Sc2Ni2Zn [No. 71] by r2SCAN → cell volume per atom 15.7 Å³ per atom
Ca2PtZn [No. 38] by r2SCAN → cell volume per atom 24.4 Å³ per atom
ZrVC2 [R-3m] by r2SCAN → cell volume per atom 10.9 Å³ per atom
La11Cu4In9 [No. 65] by r2SCAN+rVV10 → cell volume per atom 27.3 Å³ per atom
Nb3Te2 [No. 139] by r2SCAN+D4 → cell volume per atom 22.8 Å³ per atom
Li3OCl [No. 221] by r2SCAN → cell volume per atom 11.4 Å³ per atom
Y4NiMn3O12 [No. 2] by r2SCAN+U → cell volume per atom 11.1 Å³ per atom
ZrSe3 [P21/m] by rev-vdW-DF2 → cell volume per atom 23.9 Å³ per atom [experimental value: volume 23.74 Å³/atom (diffraction)]
La4As3S [No. 65] by r2SCAN+rVV10 → cell volume per atom 28.4 Å³ per atom
Zr3Zn3N [No. 227] by r2SCAN → cell volume per atom 15.7 Å³ per atom
zircon-type HoCrO4 by HSE06 → cell volume per atom 12.9 Å³ per atom [experimental value: volume 13.21 Å³/atom (diffraction)]
Li6Sr5 [No. 65] by PBEsol → cell volume per atom 36.3 Å³ per atom